[GW (G0W0 from PBEsol)] GeS2Se2Si [#5], uniaxial [001] strain of +0.5%: theoretical smallest direct gap = 2.946 eV
[GW (G0W0 from PBE)] WO3 [Pm-3m], -1% uniaxial strain along [110]: theoretical smallest direct gap = 2.104 eV [expt.: unstrained WO3 (P21/c): smallest direct gap 3.5 eV (direct optical gap, photoelectrochemical)]
[r2SCAN+rVV10] Al2GaN4Y [#8], fixed InGaAl2N4 cell: theoretical smallest direct gap = 3.476 eV
[HSE03] tetragonal BiBrO [#129], +1.5% uniaxial deformation along [100], cell otherwise fixed: theoretical smallest direct gap = 2.982 eV [expt.: unstrained BiBrO (P4/nmm): smallest direct gap 3.0 eV (293 K, optical absorption)]
[DFT (r2SCAN)] I6Na2Pt [#225]: theoretical smallest direct gap = 0.446 eV
[DFT (r2SCAN)] Ba2HfTiO6 [P4/mmm], at 8 GPa: theoretical smallest direct gap = 2.880 eV
[PBE+D3(BJ)] Ga3InTe4 [#156], -1.6% biaxial strain parallel to (0001): theoretical smallest direct gap = 0.643 eV
[DFT-PBEsol] Li5NaP2 [#156], -1% biaxial strain parallel to (0001): theoretical smallest direct gap = 1.546 eV
[GLLB-SC] Al2GaN3 [#8], uniaxial [100] strain of -1.2%: theoretical smallest direct gap = 5.003 eV [expt.: Al2GaN3 (alloy, P63mc): band gap 4.87 eV (film, optical transmittance and reflectance)]
[HSE06@PBE] Cs4O6SeW [#143]: theoretical smallest direct gap = 3.575 eV
[HSE06@PBE] AlBiO3 [#160], +2.4% biaxial strain parallel to (0001), zero out-of-plane strain: theoretical smallest direct gap = 4.215 eV
[GW (G0W0 from PBE)] LuTaO4 [Cmmm] (remark: doubtful: the result may have an error that comes from the set-up or the analysis): theoretical smallest direct gap = 2.998 eV
[HSE06@PBE] GaIn5P6 [#156], uniaxial [0001] strain of -1.5%: theoretical smallest direct gap = 1.150 eV
[DFT (r2SCAN)] PtS2Se2Sn, ultrathin sheet, uniaxially strained in-plane by +1%, normal to a shortest lattice vector: theoretical smallest direct gap = 1.591 eV
[DFT (LDA)] Al2AsInP2 [#156], [1-100], [11-20] shear strain component = +3.38%: theoretical smallest direct gap = 0.932 eV
[DFT-PBEsol] WMoO6, sheet, +1% uniaxial strain in its plane, at right angles to a shortest lattice vector: theoretical smallest direct gap = 2.182 eV
[DFT-PBE] MoSe2, ultrathin sheet: theoretical smallest direct gap = 1.427 eV
[HSE06@PBE] CuAu-ordered GaAlN2 [P-4m2]: theoretical smallest direct gap = 4.166 eV
[DFT (LDA)] C8Si7Sn [#8], at 3 GPa: theoretical smallest direct gap = 1.627 eV
[HSE06@PBE] SZn [#156], [1-100], [11-20] shear strain component = +6.75%: theoretical smallest direct gap = 2.975 eV [expt.: unstrained SZn (zincblende, F-43m): band gap 3.8 eV (direct)]
[DFT (LDA)] InAl2Sb2As [P3m1]: theoretical smallest direct gap = 0.245 eV
[PBEsol+D3(BJ)] CdCl2 [#58]: theoretical smallest direct gap = 2.462 eV [expt.: CdCl2 (R-3m): band gap 6.4 eV (single crystal, near-normal-incidence reflectance)]
[hybrid DFT (HSE06)] BrClCu2 [#156]: theoretical smallest direct gap = 2.301 eV
[hybrid DFT (HSE06)] GaO3Sc [#8]: theoretical smallest direct gap = 4.510 eV